[r2SCAN+SOC] TiIrCoSi (space group F-43m), (110) surface, 4.2 Å film (remark: not the ground state): work function φ = 4.28 eV
[PBEsol] Sc2Zr3Ni2 (space group C2/m), (110) surface, 9.3 Å film: work function φ = 3.72 eV
[r2SCAN] Sn2MoHfSe8 (space group C2/m), ultrathin sheet, 1-layer (remark: not the ground state): work function φ = 6.01 eV
[r2SCAN+D3(BJ)] AgIn3 (space group P-6m2), (11-20) surface, 6.5 Å film (remark: doubtful: the cells may differ in a second way, such as a distortion that only some of them made, so their differences needn't come from the stated change): work function φ = 4.05 eV
[MS-B86bl] Ta5Au (space group Cmmm), (100) surface, 6.9 Å film: work function φ = 4.08 eV
[HSE06] Sc4C2F3, boron-on-carbon substitution (BC) in a sheet, substitution level 1/8 (remark: doubtful): work function φ = 3.40 eV
[r2SCAN] CoAgAl2 (space group I-4m2), (100) surface, 9.1 Å film: work function φ = 4.51 eV
[PBEsol+SOC] Ni2Pt2CoMn(001) surface (space group P2/m), 19.0 Å thick film: work function φ = 5.12 eV
[PBEsol] BiRh2La2, (100) slab, film thickness ~8 Å, plane indexed on the ordered lattice: work function φ = 2.91 eV
[PBEsol] Ni4MnGe(100) surface (space group C2/m), 11.2 Å thick film: work function φ = 4.60 eV
[r2SCAN+rVV10] MoCo5 (space group P-62m), (10-10) surface, 7.5 Å film: work function φ = 4.60 eV
[PBEsol] AuY2Mg, (110) slab, ca. 8 Å thick, outermost gold exchanged for mercury: work function φ = 3.84 eV
[HSE12] MoTi2Ge6(001) surface (space group C222), 20.1 Å thick film: work function φ = 3.98 eV
[HSE06] Ti4Ni2P3 (space group Amm2), (010) surface, 10.7 Å film (remark: doubtful: the smearing may have much effect on the result): work function φ = 3.53 eV
[BEEF-vdW] PdNb2(101) surface (space group I4/mcm), 9.9 Å thick film: work function φ = 4.35 eV
[HISS] Cu2Au(001) surface (space group I41/amd), 5.7 Å thick film (remark: doubtful: the k-mesh, or the interpolation on it, may be too coarse): work function φ = 4.60 eV
[vdW-DF3-opt2] PtCu2 (space group I41/amd), (001) surface, 22.3 Å film: work function φ = 5.56 eV
[HSE12s] Rh4Cu (space group R-3m), (10-11) surface, 6.9 Å film: work function φ = 4.45 eV
[PBEsol] C40 TiSi2 (space group P6222), (11-20) surface, 3.9 Å film: work function φ = 3.87 eV [lab value: TiSi2 (Fddd): work function 3.95 eV]
[PBEsol] pyrite-type PdSe2(001) surface, 6.2 Å thick film: work function φ = 5.03 eV [lab value: PdSe2 (puckered pentagonal layered, Pbca): work function 4.88 eV (film, 20 layers, Kelvin probe force microscopy)]
[rev-vdW-DF2] Au2Nb(001) surface (space group Cmcm), 12.0 Å thick film: work function φ = 5.09 eV
[HSE06] Sc4Ag2CuAl (space group R-3m), (11-20) surface, 11.8 Å film: work function φ = 3.71 eV
[r2SCAN] InTi4, (010) slab, ~8 Å slab cut parallel to {001} of the tetragonal parent structure, with Sn occupying the outermost In sites (remark: doubtful): work function φ = 3.98 eV
[r2SCAN] AlRu2Sc3(101) surface (space group P4/mmm), 9.2 Å thick film: work function φ = 3.57 eV
[r2SCAN] Ba4PtP, (001) film, about 10 Å thick (on the ordered crystal's own axes), with Au for the outermost Pt: work function φ = 2.34 eV
[PBEsol] rock-salt AgF(001) surface, 7.3 Å thick film (remark: doubtful): work function φ = 5.43 eV
[r2SCAN] MnP-type NiGe(010) surface, 5.1 Å thick film: work function φ = 4.55 eV
[HSE06] Al2Pt4LaMg(11-20) surface (space group R-3m), 6.4 Å thick film: work function φ = 3.98 eV
[PBEsol] WNbTa2C3(11-20) surface (space group R3m), 7.7 Å thick film: work function φ = 4.11 eV
[r2SCAN] ordered Mg2In2.5Ga0.5(110) surface (space group P4/mmm), 9.1 Å thick film: work function φ = 4.04 eV
[r2SCAN] Al2GaNi4Y(11-20) surface (space group R-3m), 6.0 Å thick film: work function φ = 4.47 eV
[LDA] Ir2UGe2(100) surface (space group P4/nmm), 4.1 Å thick film (remark: not the ground state): work function φ = 3.93 eV